Simulation summary

Al2GeS (I-42d), at 4 GPa
functional: PET-OMAD-S (machine-learned potential)
bulk modulus: 81 GPa

C₄H₉Cl₂F₃O₃PSSb (P2₁/c)
functional: SevenNet-l3i5+D3(BJ) (machine-learned potential)
remark: without LO-TO splitting
highest zone-center phonon frequency: 3065 cm-1

Rh₂FeHf₃ (P4/mmm), biaxially strained by -1.2% in the (001) plane
functional: MACE-MPA-0 (machine-learned potential)
volume: 17 Å³/atom

NaHCl2 (Pnnm), +1.5% uniaxial strain along [010]
functional: evGW0@r2SCAN
calculated band gap: 8.9 eV

GaCr (P4/nmm)
functional: HSE06
formation energy: 0.5 eV/atom

C₁₄H₉I (Pnma), at 6 GPa
functional: HSE06+D3(BJ)
remark: doubtful: the cell isn't fully relaxed; without LO-TO splitting
highest zone-center phonon frequency: 3277 cm-1

Sc₂Sr₃O₆ (I4/mmm), strained +4.5% in shear between [100] and [001]
functional: optB88-vdW
hole mass (harmonic mean over directions): 1.303 m_e
energy relative to the unstrained cell: 4.538 meV/atom
shear stress: 2.187 GPa

CuCsAs (C2/m), biaxially strained by -1.5% in the (100) plane
functional: HSE06
calculated band gap: 0.0 eV

Pt₇Co (Fm3̄m)
functional: EAM (force field)
remark: without LO-TO splitting
highest zone-center phonon frequency: 197 cm-1

Rb₂SiH₆ (Fm3̄m), biaxially strained by -2% in the (111) plane
functional: PBEsol
mean electron effective mass: 0.43 m_e

Sb2S3 (R-3c), at 1.5 GPa
functional: PBEsol
remark: doubtful: it relaxed to a cell whose proportions differ from the given one's by over 8%
onset of strong absorption (10 per μm): 1.223 eV
reflectance at 589 nm: 51.88 %
refractive index at 589 nm: 4.502
extinction coefficient at 589 nm: 2.675
refractive index at 193 nm: 1.268
extinction coefficient at 193 nm: 1.810
experimental value: Sb2S3 (amorphous) at ambient pressure: refractive index 2.943 (at 800 nm, ellipsometry)

Al₅Mn₂La (I4/mmm)
functional: PET-OMat-S (machine-learned potential)
volume: 18 Å³/atom

C₁₈H₄F₄N₄Se₄ (P1̄)
functional: HSE06+D3
calculated band gap: 2.1 eV

Ni₂PdCoSi₄ (Pm)
functional: rev-vdW-DF2
density of states within about 0.2 eV of the Fermi level: 0.265 states/eV per atom

1T-vanadium disulfide (P3̄m1)
functional: rev-vdW-DF2
volume: 17 Å³/atom

CoIrLaO₆ (P312), at 4 GPa
functional: r²SCAN
volume: 12 Å³/atom

PbZn6S7 (R3m)
functional: PBEsol
hole mass (harmonic mean over directions): 0.532 m_e

Ru₂Bi₃ScO₉ (C2/m)
functional: rMS-RPBEl
net magnetic moment: 0.1 μB/atom

Co₂RuNb (I4/mmm)
functional: SevenNet-0 (machine-learned potential)
remark: doubtful: it relaxed to a cell whose proportions differ from the given one's by over 8%
formation energy: -0.1 eV/atom

Ca2Ni3 (P-3m1)
functional: r²SCAN
lowest optical phonon at the zone centre (negative if imaginary): 82.17 cm⁻¹

Pt₂NiRh₂₁ (Immm)
functional: r²SCAN
lattice constant a: 5.383 Å
lattice constant b: 7.599 Å
lattice constant c: 16.14 Å
density: 13.13 g/cm³
mean distance to the nearest neighbour: 2.668 Å

211 MAX phase AlTi₂C, under uniaxial strain of +2% in the [0001] direction, other dimensions fixed
functional: HSE06
density of states within about 0.2 eV of the Fermi level: 0.240 states/eV per atom
energy relative to the unstrained cell: 5.236 meV/atom
uniaxial stress, positive in tension: 5.868 GPa

GaNiLu₂ (P4/mmm)
functional: PBEsol+DMFT
calculated band gap: 0.0 eV

Ge₂H₇NS (Cc)
functional: evGW0@r2SCAN
calculated band gap: 5.0 eV

Al₄SrBaO₈ (P3̄1m)
functional: rigid-ion Morse (force field)
lowest optical phonon at the zone centre (negative if imaginary): 102.5 cm⁻¹

Pt₂Te (P6₃/mmc)
functional: SevenNet-l3i5 (machine-learned potential)
bulk modulus: 145 GPa

cubic antiperovskite Ca₃SiO
functional: LDA
formation energy: -1.7 eV/atom

Ga₃AlTe₃Se (Cm), biaxially strained by -1% in the (001) plane
functional: r2SCAN+D3(BJ)
calculated band gap: 1.0 eV

wolframite-type scandium tantalate
functional: LAK
calculated smallest direct gap: 4.837 eV

BaCaZnP2 (Cmc21)
functional: r²SCAN
mean electron effective mass: 0.34 m_e

chalcopyrite CuBSe₂ (I4̄2d), at 6 GPa
functional: MS-PBEl
hole mass (harmonic mean over directions): 0.420 m_e

rock-salt mercuric sulfide
functional: PBEsol
volume: 20 Å³/atom
experimental value: HgS (F-43m): volume 25.05 Å³/atom (diffraction)